DFT results

[DFT (PBEsol)] BPd2 in Pnnm, #58, uniaxially strained by -1% along [001] (remark: without LO-TO splitting): highest Γ-point phonon frequency = 596 cm^-1
[hybrid DFT (HSE06)] CsCl-type InPd, uniaxially strained by +2.25% along [111] (remark: without LO-TO splitting): highest Γ-point phonon frequency = 143 cm^-1
[DFT (PBEsol)] FTeY in P63mc, #186 (remark: without LO-TO splitting): highest Γ-point phonon frequency = 284 cm^-1
[r²SCAN+D3(BJ)] ε-InSe, under biaxial strain of -1.2% in the (0001) plane (remark: without LO-TO splitting): highest Γ-point phonon frequency = 234 cm^-1; vs expt.: unstrained InSe (P-6m2): highest zone-centre phonon 226 cm⁻¹ (Raman scattering)
[vdW-DF-C09] AuF6Na in R-3, #148 (remark: without LO-TO splitting): highest Γ-point phonon frequency = 591 cm^-1
[hybrid DFT (HSE06)] Li2HgSiSe2Te2 in Fmm2, +3.6% shear strain between [010] and [100] (remark: without LO-TO splitting): highest Γ-point phonon frequency = 413 cm^-1
[DFT (r2SCAN)] AlBi4In3 in Pm, #6, at the lattice parameters of In3AlSb4 (remark: without LO-TO splitting): highest Γ-point phonon frequency = 304 cm^-1
[DFT (r2SCAN)] HgPb2S5Sn2 in Cm, #8 (remark: without LO-TO splitting): highest Γ-point phonon frequency = 330 cm^-1
[revPBE0] GaAl6P6As in R3m (remark: without LO-TO splitting): highest Γ-point phonon frequency = 491 cm^-1
[MACE-MPA-0 (machine-learned potential)] Cd2HgSe3 in Cc, #9, under biaxial strain of +0.75% in the (001) plane (remark: without LO-TO splitting): highest Γ-point phonon frequency = 161 cm^-1
[DFT (PBEsol)] B3LiN6Sr4 in Im-3m, #229 (remark: without LO-TO splitting): highest Γ-point phonon frequency = 1673 cm^-1
[PET-MAD-S 1.6 (machine-learned potential)] NiAs-type CuSn, ε_biax = +2% in the (0001) plane, all other strains zero (remark: without LO-TO splitting): highest Γ-point phonon frequency = 217 cm^-1
[DFT (r2SCAN)] Ag2HgS3SeSn in Cm, #8, uniaxially strained by +1% along [010] (remark: without LO-TO splitting): highest Γ-point phonon frequency = 328 cm^-1
[DFT (PBEsol)] Pb3Sn2Te6Zn in Amm2, #38, at the lattice parameters of Pb3CdSn2Te6 (remark: without LO-TO splitting): highest Γ-point phonon frequency = 142 cm^-1
[PET-OMAD-S (machine-learned potential)] CdHg6Te7 in R3m, #160, at the lattice parameters of MgHg6Te7 (remark: without LO-TO splitting): highest Γ-point phonon frequency = 150 cm^-1
[DFT (r2SCAN)] SrTaN2 in R-3m, on the lattice of CaTaN2 (remark: without LO-TO splitting): highest Γ-point phonon frequency = 671 cm^-1
[DFT (PBEsol)] AlN3Sc2 in C2/m, #12, shear strain of +2.25% between the [010] and [100] directions (remark: without LO-TO splitting): highest Γ-point phonon frequency = 738 cm^-1
[DFT (PBEsol)] InTa3 in Pm-3n, #223 (remark: without LO-TO splitting): highest Γ-point phonon frequency = 207 cm^-1
[DFT (PBEsol)] CdS2Sn in C2/m, #12 (remark: without LO-TO splitting): highest Γ-point phonon frequency = 242 cm^-1
[DFT (r2SCAN)] In2B2AsP3 in P3m1 (remark: without LO-TO splitting): highest Γ-point phonon frequency = 832 cm^-1
[DFT (r2SCAN)] Au2Si2Y in I4/mmm, #139 (remark: without LO-TO splitting): highest Γ-point phonon frequency = 485 cm^-1
[DFT (r2SCAN)] O3VZn in Cmcm, #63 (remark: without LO-TO splitting): highest Γ-point phonon frequency = 982 cm^-1
[DFT (r2SCAN)] AlMo3V4 in Fmmm, #69 (remark: without LO-TO splitting): highest Γ-point phonon frequency = 410 cm^-1
[rVV10] S3Se3TiZr2 in R3, #146 (remark: without LO-TO splitting): highest Γ-point phonon frequency = 308 cm^-1